We ran r2SCAN+U on monoclinic ScMoO2 [C2/c, no. 15] (remark: without scattering by spins) and found that its lattice thermal conductivity along a at 300 K by the Boltzmann equation in r2SCAN+U is 27.44 W/(m K), its lattice thermal conductivity along b at 300 K by the Boltzmann equation in r2SCAN+U is 20.27 W/(m K), its lattice thermal conductivity along c at 300 K by the Boltzmann equation in r2SCAN+U is 21.42 W/(m K), its lattice thermal conductivity in its best direction at 300 K by the Boltzmann equation in r2SCAN+U is 27.89 W/(m K) and its mean lattice thermal conductivity with one isotope of each element at 300 K by the Boltzmann equation in r2SCAN+U is 24.63 W/(m K).
When monoclinic NbV3O8 [Cm, no. 8] is calculated with r2SCAN+U (remark: without scattering by spins), the lattice thermal conductivity along a at 300 K by the Boltzmann equation in r2SCAN+U is 5.28 W/(m K), the lattice thermal conductivity along b at 300 K by the Boltzmann equation in r2SCAN+U is 8.60 W/(m K), the lattice thermal conductivity along c at 300 K by the Boltzmann equation in r2SCAN+U is 5.51 W/(m K), the lattice thermal conductivity in its best direction at 300 K by the Boltzmann equation in r2SCAN+U is 8.60 W/(m K) and the mean lattice thermal conductivity with one isotope of each element at 300 K by the Boltzmann equation in r2SCAN+U is 6.50 W/(m K).
When inverse spinel NiFe2O4 [Imma] is calculated with r2SCAN+U (remark: without scattering by spins), the lattice thermal conductivity along a at 300 K by the Boltzmann equation in r2SCAN+U is 29.95 W/(m K), the lattice thermal conductivity along b at 300 K by the Boltzmann equation in r2SCAN+U is 29.54 W/(m K), the lattice thermal conductivity along c at 300 K by the Boltzmann equation in r2SCAN+U is 27.79 W/(m K), the lattice thermal conductivity in its best direction at 300 K by the Boltzmann equation in r2SCAN+U is 29.95 W/(m K) and the mean lattice thermal conductivity with one isotope of each element at 300 K by the Boltzmann equation in r2SCAN+U is 29.38 W/(m K). When NiFe2O4 (Fd-3m) is measured, the thermal conductivity is 12.3 W/(m K) (polycrystal, 93.3% dense, 300 K, laser flash diffusivity). When NiFe2O4 (inverse spinel, Fd-3m) is measured, the thermal conductivity is 3.8 W/(m K) (298 K, approximate value).
When NiSb2O6 [P42/mnm] is calculated with r2SCAN+U (remark: without scattering by spins), the lattice thermal conductivity along a at 300 K by the Boltzmann equation in r2SCAN+U is 28.19 W/(m K), the lattice thermal conductivity along b at 300 K by the Boltzmann equation in r2SCAN+U is 28.19 W/(m K), the lattice thermal conductivity along c at 300 K by the Boltzmann equation in r2SCAN+U is 33.74 W/(m K), the lattice thermal conductivity in its best direction at 300 K by the Boltzmann equation in r2SCAN+U is 33.74 W/(m K) and the mean lattice thermal conductivity with one isotope of each element at 300 K by the Boltzmann equation in r2SCAN+U is 30.64 W/(m K).
When monoclinic Na4CuO3 [Cc, no. 9] is calculated with r2SCAN+U (remark: without scattering by spins), the lattice thermal conductivity along a at 300 K by the Boltzmann equation in r2SCAN+U is 1.04 W/(m K), the lattice thermal conductivity along b at 300 K by the Boltzmann equation in r2SCAN+U is 1.17 W/(m K), the lattice thermal conductivity along c at 300 K by the Boltzmann equation in r2SCAN+U is 1.25 W/(m K), the lattice thermal conductivity in its best direction at 300 K by the Boltzmann equation in r2SCAN+U is 1.27 W/(m K) and the mean lattice thermal conductivity with one isotope of each element at 300 K by the Boltzmann equation in r2SCAN+U is 1.16 W/(m K).
When Ca3Mn2O7 [Cmc21] is calculated with r2SCAN+U (remark: without scattering by spins), the lattice thermal conductivity along a at 300 K by the Boltzmann equation in r2SCAN+U is 4.24 W/(m K), the lattice thermal conductivity along b at 300 K by the Boltzmann equation in r2SCAN+U is 4.85 W/(m K), the lattice thermal conductivity along c at 300 K by the Boltzmann equation in r2SCAN+U is 5.04 W/(m K), the lattice thermal conductivity in its best direction at 300 K by the Boltzmann equation in r2SCAN+U is 5.04 W/(m K) and the mean lattice thermal conductivity with one isotope of each element at 300 K by the Boltzmann equation in r2SCAN+U is 4.72 W/(m K).
When orthorhombic Fe4O3F5 [Cmcm, no. 63] is calculated with r2SCAN+U (remark: without scattering by spins), the lattice thermal conductivity along a at 300 K by the Boltzmann equation in r2SCAN+U is 5.86 W/(m K), the lattice thermal conductivity along b at 300 K by the Boltzmann equation in r2SCAN+U is 8.26 W/(m K), the lattice thermal conductivity along c at 300 K by the Boltzmann equation in r2SCAN+U is 6.52 W/(m K), the lattice thermal conductivity in its best direction at 300 K by the Boltzmann equation in r2SCAN+U is 8.26 W/(m K) and the mean lattice thermal conductivity with one isotope of each element at 300 K by the Boltzmann equation in r2SCAN+U is 6.89 W/(m K).
When tetragonal Mn3O4 (manganomanganic oxide) [I4_1/amd, no. 141] is calculated with r2SCAN+U (remark: without scattering by spins), the lattice thermal conductivity along a at 300 K by the Boltzmann equation in r2SCAN+U is 15.69 W/(m K), the lattice thermal conductivity along b at 300 K by the Boltzmann equation in r2SCAN+U is 15.69 W/(m K), the lattice thermal conductivity along c at 300 K by the Boltzmann equation in r2SCAN+U is 8.44 W/(m K), the lattice thermal conductivity in its best direction at 300 K by the Boltzmann equation in r2SCAN+U is 15.69 W/(m K) and the mean lattice thermal conductivity with one isotope of each element at 300 K by the Boltzmann equation in r2SCAN+U is 13.28 W/(m K). Measurements on it find a thermal conductivity of 7.23 W/(m K) (ceramic, 310.9 K, bulk density 4.21 g/cm3) and a thermal conductivity of 7.23 W/(m K) (ceramic, 310.9 K, bulk density 4.21 g/cm3, not fully dense).